## NbMo2 (Cmmm)
hybrid DFT (HSE06) results
calculated VBM–CBM gap: 0.0 eV

## beta-PbO2 (P42/mnm), +1% biaxial strain in the (110) plane
DFT-PBEsol results
calculated VBM–CBM gap: 0.0 eV
experiment: unstrained PbO2 (β, P42/mnm): optical gap 1.7 eV

## MgSe (P4₂/mnm, #136), at 3 gigapascals
r²SCAN0 results
calculated VBM–CBM gap: 4.9 eV
experiment: MgSe (zinc blende, F-43m) at ambient pressure: band gap 4.05 eV (300 K)

## Mo₂Si (I4/mmm, #139)
hybrid DFT (HSE06) results
calculated VBM–CBM gap: 0.0 eV

## CdHg₂ZnTe₄ (Pmm2, #25)
hybrid DFT (HSE06) results
calculated VBM–CBM gap: 0.8 eV

## Pt₅Au (P4/mmm, #123), at 10 gigapascals
DFT (LDA) results
calculated VBM–CBM gap: 0.0 eV

## Cs₃KMoWO₈ (P3m1, #156)
DFT (r2SCAN) results
calculated VBM–CBM gap: 5.1 eV

## Rb₃LuBr₆ (R-3, #148)
mTASK results
calculated VBM–CBM gap: 7.1 eV

## ordered AlAs₀.₄Sb₀.₆ (I-4m2, #119), -2% (001) biaxial strain
r²SCANh results
calculated VBM–CBM gap: 1.6 eV

## Rb₂KInBr₄ (P2/m, #10)
DFT (LDA) results
calculated VBM–CBM gap: 2.9 eV

## TiNb₂N₃ (Cm, #8)
hybrid DFT (HSE06) results
calculated VBM–CBM gap: 0.0 eV

## MgCd₆O₇ (Imm2, #44)
r²SCANh results
calculated VBM–CBM gap: 1.0 eV

## ScVO₄ (P2/c, #13)
r²SCAN+D3(BJ)-ATM results
calculated VBM–CBM gap: 2.2 eV
experiment: ScVO4 (I41/amd): optical gap 3.49 eV (77 K, lowest band of the luminescence excitation spectrum)

## TeOBr₂I₂ (C2/m, #12), using the WOBr₂I₂ cell parameters
r²SCAN+rVV10 results
calculated VBM–CBM gap: 0.0 eV

## Hg₄SnSe₃Te₂ (R3m, #160)
TPSS results
calculated VBM–CBM gap: 0.0 eV

## Sn4O (Pm-3m)
hybrid DFT (HSE06) results
calculated VBM–CBM gap: 0.0 eV